BaCd(SeO3)2 (Pnma): theory against experiment

Volume. Calculations give 16.2 Å³/atom with r2SCAN meta-GGA. In the lab it is 16.10 Å³/atom (273 K, diffraction).